DFT results

Calculations on orthorhombic CoRhNi₂Cu₂ (Pmm2, #25) (1:1 superlattice) with DFT (PBEsol) yield a magnetic moment of 0.60 μB per atom. With DFT-LDA, we obtain for a sheet of PbHgTe2 (two layers, parallel, Te over Te) (remark: doubtful) an electron affinity of 4.99 eV. Calculations on orthorhombic InAlAsP (Pmm2, #25) with DFT-LDA yield an electron effective mass of 0.07 electron masses. With PET-OMAD-S+D3(BJ) (machine-learned potential), we obtain for a freestanding sheet of InGaSeTe (two monolayers in the same orientation, selenium above tellurium) a binding energy of the two layers of 0.332 J/m². With DFT (PBEsol), we obtain for CuAgIn2S4 (P-4m2) (2 + 2 superlattice) a computed band gap of 0.00 eV. Calculations on hcp Hf (P6₃/mmc, #194) with DFT (PBEsol) yield a resistivity times mean free path, ρλ (along c) of 11.30 10⁻¹⁶ Ω m². With r2SCAN meta-GGA, we obtain for rhombohedral In₂Ga₂SbAs₃ (R3m, #160) a formation energy of -0.30 eV per atom. Calculations on a sheet of InSe (two layers, turned 180°, Se over a hollow) with PBE+D3(BJ) yield an ionization energy of 5.60 eV. Calculations on tetragonal GeO₂ (I4₁/amd, #141) with DFT (PBEsol) yield a mean electronic relative permittivity of 4.036, a long-wavelength refractive index (mean over directions) of 2.009 and a birefringence (extraordinary less ordinary index) of 0.012. In the lab, GeO2 (P42/mnm) shows an electronic permittivity of 4.4 (along c). In the lab, GeO2 (hexagonal, P3121) shows a size of the birefringence of 0.04. In the lab, GeO2 (quartz, P3121) shows a refractive index of 1.735. Calculations on a freestanding sheet of HfSSe (two monolayers in the same orientation, sulfur above selenium) with PBE0@PBE yield a computed smallest direct gap of 3.188 eV. Calculations on trigonal ordered ZnSe₀.₅Te₀.₅ (P3m1, #156) with r2SCAN meta-GGA yield an electron effective mass of 0.14 electron masses. With DFT-LDA, we obtain for monoclinic RuPtNi₂Si₄ (Pm, #6) (1:1 superlattice) a computed band gap of 0.00 eV. With r2SCAN meta-GGA, we obtain for rhombohedral NaLiTaNbO₆ (R3, #146) (1:1 superlattice) (remark: doubtful: it includes the strain energy of another functional's geometry) a formation energy of -2.80 eV per atom. With PBE+D3(BJ), we obtain for a freestanding sheet of ordered AlSe₀.₅S₀.₅ (two monolayers in the same orientation, selenium above aluminum) (remark: doubtful) an electron affinity of 4.09 eV. Calculations on monoclinic HfTiSiGe (Pm, #6) with DFT (PBEsol) yield a density of states within about 0.4 eV of the Fermi level of 0.357 states/eV per atom. Calculations on monoclinic YTaSiGe (Pc, #7) (2:2 superlattice) with r2SCAN meta-GGA yield a density of 8.374 g/cm³, a mean distance to the nearest neighbour of 2.606 Å, a lattice constant a of 7.739 Å, a lattice constant b of 5.375 Å, a lattice constant c of 7.066 Å and a β of the conventional cell of 90.03 °. With DFT (PBEsol), we obtain for monoclinic NaLiMgGeO₄ (Cm, #8) (1:1 superlattice) a volume of 9.8 Å³ per atom. With rev-vdW-DF2, we obtain for hexagonal ordered W₀.₅Mo₀.₅Se₂ (P6̄m2, #187) a volume of 21.0 Å³ per atom. Calculations on hexagonal Cu₂ScGaO₄ (P6̄m2, #187) (2:2 superlattice) with DFT (PBEsol) yield a volume of 11.8 Å³ per atom. With PET-OMAD-S (machine-learned potential), we obtain for PdPtGeSi (Pm) (1 + 1 superlattice) an elastic Debye temperature of 309.0 K. With r²SCAN+D3(BJ)-ATM, we obtain for a freestanding sheet of Y₂Te₂Se (bilayer, parallel stacking, Te over Te) an electron affinity of 4.90 eV. With SevenNet-0 (machine-learned potential), we obtain for BiScO3 (R3c) a formation energy of -2.42 eV per atom. With PET-OMat-S (machine-learned potential), we obtain for monoclinic Pt₃PdGe₄ (Pm, #6) a bulk modulus of 137 GPa. With r2SCAN meta-GGA, we obtain for a freestanding sheet of MoSTe (2L, θ = 0°, S-over-hollow registry) (remark: doubtful) an electron affinity of 3.30 eV. With HSEsol, we obtain for chalcopyrite MgGeAs₂ a computed band gap of 1.45 eV. Calculations on CuPt-ordered GaAlAs2 (R3m) with DFT (PBE) yield a lattice constant a of 4.068 Å, a lattice constant c of 19.92 Å, a density of 4.303 g/cm³, a mean distance to the nearest neighbour of 2.487 Å and a mean distance from Al to its 4 nearest neighbours of 2.485 Å. With r²SCAN+rVV10, we obtain for a freestanding sheet of VPO₃ (two monolayers stacked with a 180° twist, oxygen above oxygen) (remark: doubtful: the cells may be in different spin or electronic states, so their differences needn't come from the stated change) an ionization energy of 5.06 eV. With PET-MAD-S 1.6 (machine-learned potential), we obtain for Mo6IrPt (Pm-3) (1 + 1 superlattice) a bulk modulus of 211 GPa. With DFT (PBEsol), we obtain for Cd2MgZnTe4 (I-4) (1 + 1 superlattice) a hole mass (harmonic mean over directions) of 0.218 m_e. With DFT (PBE), we obtain for orthorhombic Ti₂WMoSi₄ (Pmm2, #25) (remark: doubtful: it includes the strain energy of another functional's geometry) a formation energy of -0.33 eV per atom. Calculations on a freestanding sheet of BiSbTe₃ (2L, θ = 180°, Te aligned over a deeper Te atom) with PBE+D3(BJ) (remark: doubtful) yield an ionization energy of 4.73 eV. With DFT (PBEsol), we obtain for monoclinic Al₂Ga₂P₂AsSb (Cm, #8) (2:2 superlattice) (remark: doubtful) an electron effective mass of 0.14 electron masses.